PBE+U predicts that FeLa<sub>2</sub>SiO<sub>6</sub> (space group P-1, #2) has a maximum local spin moment of 3.720 μB.
PBEsol gives rutile GeO<sub>2</sub> an E<sub>form</sub> of -1.6 eV/atom. In the lab, it shows a formation enthalpy of -580.2 kJ/mol (crII, 298.15 K).
SevenNet-0 (machine-learned potential) predicts that Sr2TiNbO6 (space group P4/mmm) has a K<sub>0</sub> of 165 GPa.
MACE-MPA-0 (machine-learned potential) predicts that Ti<sub>4</sub>ZrN<sub>5</sub> (space group I4/m, #87) (under biaxial strain of +2% in the (001) plane) has an E<sub>strained</sub> − E<sub>unstrained</sub> of 12.61 meV/atom and an average in-plane stress (tensile positive) of 9.338 GPa.
PBE gives B2 AlNi (space group Pm-3m, #221) a crystallographic density D<sub>x</sub> of 5.882 g/cc, an average nearest-neighbour interatomic distance of 2.504 Å, a lattice parameter a of 2.892 Å and a mean distance between the nickel site and the 8 closest atoms of 2.504 Å. Measurements on it find a density of 5.86 g/cm³ and a = 2.887 Å (B2).
rigid-ion Morse (force field) predicts that TiZr<sub>2</sub>GeO<sub>8</sub> (space group Cm, #8) (under biaxial strain of +1% in the (100) plane) has an E<sub>strained</sub> − E<sub>unstrained</sub> of 2.296 meV/atom and an average in-plane stress (tensile positive) of 2.716 GPa.
PBE predicts that GaAlO3 (space group R32) (-2.4% biaxial strain in the (10-10) plane) has a c lattice constant of 13.05 Å, a crystallographic density D<sub>x</sub> of 5.258 g/cc, an average nearest-neighbour interatomic distance of 1.882 Å, a shortest Ga–neighbor distance in the first coordination shell of 1.902 Å, a longest Ga–X distance (X = first-shell neighbor) of 2.136 Å and an ε<sub>⊥</sub> (normal to the (10-10) plane) of 1.828 %.
rev-vdW-DF2 gives Zr<sub>4</sub>S<sub>3</sub>Se<sub>5</sub> (space group P3m1, #156) (fixed Pt<sub>4</sub>S<sub>3</sub>Se<sub>5</sub> cell) a DOS near E<sub>F</sub> (about ±0.4 eV) of 0.162 states/eV per atom.
LDA gives InPS<sub>4</sub> (space group I-4, #82) (under biaxial strain of -0.75% in the (100) plane) a calculated E<sub>gap</sub> of 2.2 eV. In experiments on unstrained InPS4 (I-4), the band gap is 3.44 eV.
LAK gives AlGa<sub>2</sub>ScO<sub>6</sub> (space group Cm, #8) (under biaxial strain of +0.75% in the (100) plane) a CBM effective mass of 0.37 mₑ.
r²SCAN predicts that Sn<sub>2</sub>AlPtLa<sub>2</sub> (space group Imm2, #44) (under biaxial strain of +2.4% in the (001) plane) has a DOS near E<sub>F</sub> (about ±0.2 eV) of 0.612 states/eV per atom.
PBEsol predicts that Re<sub>2</sub>N<sub>3</sub>F<sub>3</sub> (space group C2, #5) (under uniaxial strain of +0.75% in the [001] direction) (remark: doubtful) has a DOS near E<sub>F</sub> (about ±0.2 eV) of 0.125 states/eV per atom.
MACE-MPA-0 (machine-learned potential) gives CdHgSTe (space group P3m1, #156) (fixed HgZnSTe cell) a lowest ω<sub>opt</sub>(Γ) (< 0 if imaginary) of 14.59 1/cm.
LDA gives AgZr<sub>2</sub>C (space group P6<sub>3</sub>/mmc, #194) (+1% (0001) biaxial strain, out-of-plane dimension fixed) a calculated E<sub>gap</sub> of 0.0 eV.
PBE gives NbRuS<sub>4</sub> (space group P-6m2, #187) a DOS near E<sub>F</sub> (about ±0.2 eV) of 0.776 states/eV per atom.
PBEsol gives MoHfN<sub>2</sub> (space group P-3m1, #164) (-4.5% (0001) biaxial strain, out-of-plane dimension fixed) a DOS near E<sub>F</sub> (about ±0.2 eV) of 0.216 states/eV per atom and a mean magnitude of the group velocity on the Fermi surface of 4.195 10⁵ m/s.